First-principles data

- AgGaTeS (I212121): r²SCAN enthalpy of formation -0.45 eV/atom
- Ba6N2Se3 (R-3c), (10-10) surface: r²SCAN surface energy γ 0.59 J/m^2
- cubic BaSrAlTaO6 (F-43m), temperature: 300: HSE phonon thermal conductivity along c at 300 K from Boltzmann transport calculations with the HSE06 hybrid functional 7.09 W/m-K
- wurtzite gallium antimonide, (11-20) face: r²SCAN surface energy γ 0.49 J/m^2
- trigonal AgScP2Se6 (P-31c): r²SCAN+rVV10 enthalpy of formation -0.63 eV/atom
- YZrO3 (C2), (001) surface: r²SCAN surface energy γ 1.18 J/m^2
- HfNiGa (P-62m), element: Ni: r²SCAN, harmonic r2SCAN frequency of the lowest optical mode at Γ (negative values denote imaginary frequencies) 100 cm⁻¹, r2SCAN wavenumber of the highest optical mode at Γ excluding the non-analytical term 245 cm⁻¹, minimum r2SCAN phonon frequency at cell-doubling zone-boundary points (negative if imaginary) -52 cm⁻¹, most negative vibrational frequency with the r2SCAN meta-GGA (0 if all frequencies are real) -52 cm⁻¹, phonon cutoff frequency from r2SCAN 275 cm⁻¹
- monoclinic AlBS3 (Cc), (3 1 -1) face: r²SCAN surface energy γ 0.43 J/m^2
- orthorhombic Y3SbTe2 (Immm): r²SCAN+rVV10 net magnetic moment μ 0.00 μB/atom
- cubic ZrC7 (P-43m): r²SCAN mass density 4.45 g/cm³, energy of cohesion 5.92 eV/atom
- monoclinic BaSrY2Al2Ti2O12 (Cm): r²SCAN calculated lowest direct bandgap 2.56 eV
- rhombohedral Al7B18 (R-3m): r²SCAN volume 8.8 Å³ per atom
- tetragonal LiInP2 (P-421m): G0W0 from r²SCAN (with r²SCAN's spin-orbit coupling added) calculated G0W0+SOC direct band gap 2.49 eV, calculated G₀W₀+SOC gap difference Eg(direct) − Eg(fundamental) 0.64 eV
- tetragonal HfSbTe (P4/nmm): r²SCAN, intrinsic part, bands filled at 300 K unconventional spin Hall conductivity (r²SCAN, spin polarisation along the spin flow) 27 ħ/e S/cm, spin Hall conductivity (r2SCAN) 24 ħ/e S/cm
- tetragonal Hf3C2N (I4/mmm), spin-orbit: if heavy: the Boltzmann equation for a metal (r²SCAN, scaled by Ziman's formula, with PBEsol's spin-orbit correction) Ziman resistivity ρe-ph at T = 77 K (r²SCAN plus SOC correction, if any) 1.28 micro-ohm cm
- löllingite-type ruthenium diarsenide: Boltzmann equation in r²SCAN fraction of the phonon thermal conductivity carried by interband tunneling at 300 K (r2SCAN BTE) 0.25 %, highest-to-lowest directional ratio of lattice thermal conductivity κl at 300 K obtained by solving the BTE with r2SCAN force constants 1.10, lowest directional κL at 300 K (r2SCAN, phonon BTE) 33.49 W/m-K, mean fractional phonon linewidth at T = 300 K from r²SCAN Boltzmann transport calculations 0.26 %, average κL at 300 K (BTE, r2SCAN) 34.60 W/m-K; vs observed: thermal conductivity = 16 W/(m K) (polycrystal, 295 K, laser flash)